| formula | symmetry | case | theory | remark | result | experiment |
|---|---|---|---|---|---|---|
| IrNi5Cu2Al8 intermetallic | No. 65 | uniaxially strained by +2.4% along [100], zero transverse strain | PBEsol | - | electronic density of states near the Fermi level (within about 0.4 eV) 0.369 states/eV per atom; strain energy 3.962 meV atom⁻¹; applied uniaxial stress (σ > 0 for tension) 4.271 GPa | - |
| Co2Cu intermetallic | No. 164 | under biaxial strain of +3% in the (0001) plane | PBEsol | - | cell length a 2.538 Å; lattice parameter c 6.002 Å; mass density 8.994 g/cm³; nearest-neighbor distance averaged over all atoms 2.432 Å; minimum distance from Co to its nearest neighbors 2.383 Å; longest Co–X distance (X = first-shell neighbor) 2.538 Å | - |
| α-CTa2 | - | under biaxial strain of -2% in the (0001) plane | SevenNet-0 (machine-learned potential) | - | average volume per atom 13.8 Å³ per atom | unstrained CTa2 (P-3m1): volume 13.77 Å³/atom (293 K, diffraction) |
| AlBNP | No. 8 | uniaxial strain ∥ [001]: +1% | PET-OMAD-S (machine-learned potential) | - | average volume per atom 11.8 Å³ per atom | - |
| InB3N2P2 | P3m1 | - | PBEsol+D3(BJ) | - | electronic density of states near the Fermi level (within about 0.2 eV) 0.286 states/eV per atom | - |
| GaAl2B2N5 | Cm | -1% uniaxial strain along [001] | PBEsol | - | calculated lowest direct band-gap energy E_dir 2.923 eV | - |
| Ge2NbO6Sc | No. 38 | under biaxial strain of -3% in the (001) plane | PBE | - | cell length a 7.688 Å; cell parameter along the b axis 5.706 Å; lattice parameter c 6.244 Å; mass density 4.597 g/cm³; nearest-neighbor distance averaged over all atoms 1.926 Å; minimum distance from Nb to its nearest neighbors 1.822 Å | - |
| normal spinel Fe2O4Ti | - | - | PET-OMat-S (machine-learned potential) | - | longitudinal sound velocity v_l (polycrystalline) 6.614 km s⁻¹; S-wave velocity of the polycrystalline material 2.811 km s⁻¹; θ_D from elastic constants 419.4 K | longitudinal speed of sound 5.68 km/s (spinel, polycrystal), transverse speed of sound 2.33 km/s (spinel, polycrystal) |
| lanthanum indium oxide LaInO3 | No. 167 | - | PBE | - | average volume per atom 14.7 Å³ per atom | LaInO3 (Pnma): volume 13.97 Å³/atom (295 K, diffraction) |
| Fe2CoNi intermetallic | No. 123 | - | PBEsol | - | magnetization M 1.79 μ_B/atom | - |
| Fe3Co3Pd2Ni4 intermetallic | No. 8 | uniaxial strain ∥ [100]: +3.6% | SevenNet-l3i5 (machine-learned potential) | - | average volume per atom 11.7 Å³ per atom | - |
| MgNi3Si2O8 | P-3m1 | - | r2SCAN | - | largest on-site spin moment 1.660 μB | - |
| HfNi6Al intermetallic | No. 123 | - | PBE | - | average volume per atom 12.1 Å³ per atom | - |
| MgSSeSn | No. 160 | - | PBEsol | - | elastic stiffness coefficient c33 96.97 GPa; elastic stiffness coefficient c44 39.29 GPa | - |
| CdSSeZn | No. 26 | uniaxial strain ∥ [010]: -1.2% | PBEsol | without LO-TO splitting | highest Γ-point phonon frequency 284 cm-1 | - |
| Ag4ClI3 | P3m1 | - | r2SCAN | - | hole effective mass (harmonic mean over directions) 0.735 m_0 | - |
| BN | - | 2D sheet | PBE0@PBE | - | calculated E_g 6.32 eV | - |
| hafnium niobium molybdenum carbide HfNbMo2C2 | No. 156 | - | PET-OMat-S (machine-learned potential) | without LO-TO splitting | highest Γ-point phonon frequency 624 cm-1 | - |
| S2SeTeZn4 | No. 1 | P1 site ordering, fraction of unlike pairs = 58% | PBE | - | m_e* 0.12 m_0 | - |
| titanium iridium ruthenium silicide TiIrRu2Si4 | No. 6 | - | SevenNet-l3i5 (machine-learned potential) | without LO-TO splitting | highest Γ-point phonon frequency 410 cm-1 | - |
| Nb | Fm-3m | - | PBE | - | average volume per atom 18.7 Å³ per atom | Nb (Im-3m): volume 18.07 Å³/atom (diffraction) |
| WMoRu5Ir intermetallic | No. 38 | [100], [001] shear strain component = +3.6% | PBEsol | - | calculated E_g 0.00 eV | - |
| cadmium zinc indium oxide CdZnIn4O8 | No. 216 | - | PBE0@PBE | - | calculated lowest direct band-gap energy E_dir 3.387 eV | - |
| GaInAsSb | Pmm2 | +2% uniaxial strain along [010] | PBE | without LO-TO splitting | highest Γ-point phonon frequency 210 cm-1 | - |